{"formula": "Zn2GaGe2As5", "sg": "C2", "xc": "r2SCAN meta-GGA", "average volume per atom [A^3/atom]": 22.6}
{"formula": "SrLa4Sb4Te", "sg": "I4/mmm", "xc": "r2SCAN meta-GGA", "formation energy per atom [eV atom⁻¹]": -1.62}
{"formula": "Ga2FeF9", "sg": "P-3m1", "xc": "r2SCAN+U", "interstitial lithium storage capacity [mAh/g]": 72, "average Li intercalation voltage [V]": 3.19}
{"formula": "Zn2MnAs2", "sg": "P-3m1", "xc": "HSE06 hybrid DFT", "calculated smallest valence-to-conduction band separation at the same k-point [eV]": 1.43}
{"formula": "Fe4ZnBa4O11", "sg": "I-4", "xc": "r2SCAN+U", "magnetic moment [μB per atom]": 0.00}
{"formula": "ZnMn2B2O6", "sg": "P2_12_12", "xc": "r2SCAN+U", "formation energy per atom [eV atom⁻¹]": -2.27}
{"formula": "Be4CaBaN4", "sg": "P4/nbm", "xc": "r2SCAN+rVV10", "shear modulus G [GPa]": 71, "modulus of elasticity [GPa]": 177}
{"formula": "MgNi2Ga", "sg": "Fm-3m", "xc": "DFT (PBE)", "incompressibility [GPa]": 123}
{"formula": "CsBi2CuS4", "sg": "Cmc21", "measured": "volume = 26.35 Å³/atom (diffraction)", "xc": "r2SCAN+rVV10", "average volume per atom [A^3/atom]": 25.9}
{"formula": "V2AgTlO6", "sg": "C2/c", "xc": "DFT (PBE)", "volumetric mass density [g cm⁻³]": 5.11, "formation energy with respect to competing phases [meV atom⁻¹]": -13, "cohesive energy [eV atom⁻¹]": 5.25}
{"formula": "TlLiO2", "sg": "I4_1/amd", "xc": "r2SCAN meta-GGA", "volumetric mass density [g cm⁻³]": 8.46, "cohesive energy [eV atom⁻¹]": 3.57}
{"formula": "RbNaMoO4", "sg": "Cc", "xc": "r2SCANh", "average volume per atom [A^3/atom]": 20.4}
{"formula": "FeLi2F6", "sg": "C2/m", "xc": "r2SCAN+U", "largest atomic magnetic moment [Bohr magnetons]": 3.32, "μ0M [T]": 0.00, "energy change from FM to the most stable non-FM ordering [meV per magnetic atom]": -2}
{"formula": "CsPbI3 (cesium lead triiodide)", "sg": "Cmcm", "case": "compare: structure", "measured": "CsPbI3 (Pnma): formation enthalpy = -538.9 kJ/mol (solution calorimetry in DMSO)", "xc": "BEEF-vdW", "remark": "relaxed again to a b axis 6% longer than its try's", "E_f (BEEF-vdW) [eV atom⁻¹]": -1.088, "standard deviation σ_BEEF of the formation energy E_f [eV atom⁻¹]": 0.074, "ensemble standard deviation of the energy relative to the lower-energy structure reported in its trial [meV atom⁻¹]": 2, "ensemble fraction with E < E(lower structure reported in the trial) [%]": 0.0}
{"formula": "Sn6Au2Rh4Hf5", "sg": "Cm", "xc": "r2SCAN meta-GGA", "formation energy per atom [eV atom⁻¹]": -0.58}
{"formula": "Al3CuPd2Hf3", "sg": "P-62m", "xc": "r2SCAN meta-GGA", "incompressibility [GPa]": 148}